Within vdW-DF2, cubic Y2NiZn (space group Fm-3m) is found to have an E_f of -0.45 eV/atom.

Within HISS+SOC, the cubic Ir2ZnAl (1 1 0) surface (space group Fm-3m) (8.5 Å thick film) is found to have a computed E_gap of 0.00 eV.

Sn3O4 (space group P21/c) was studied in r2SCAN+D3(BJ), where its a-axis lattice constant equals 8.157 Å, its b lattice parameter equals 4.849 Å and its unit-cell edge length c equals 5.755 Å.

A sheet of hexagonal LaHBr2 (space group P63/mmc) (1 monolayer) was studied in vdW-DF2, where its computed smallest direct gap equals 3.433 eV.

monoclinic FeSbS (space group P21/c) was studied in MS-PBEl (remark: doubtful: it includes the strain energy of another functional's geometry), where its E_f equals -0.30 eV/atom.

Within HSE, the monoclinic barium molybdate (0 0 1) surface (space group P21/m) (7.5 Å thick film) is found to have an IP of 6.92 eV.

Within rev-vdW-DF2, cotunnite-type SnCl2 (space group Pnma) is found to have an a-axis lattice constant of 7.709 Å, a b lattice parameter of 4.385 Å and a unit-cell edge length c of 9.194 Å. Measurements on it find a = 7.793, b = 4.43, c = 9.207 Å (diffraction, on the paper's own axes).

A neutral Ta vacancy in Zr3TaSi2 (space group Fmm2) (36-atom cell) was studied in r²SCAN, where its density of states within about 0.4 eV of the Fermi energy equals 0.520 states/eV per atom.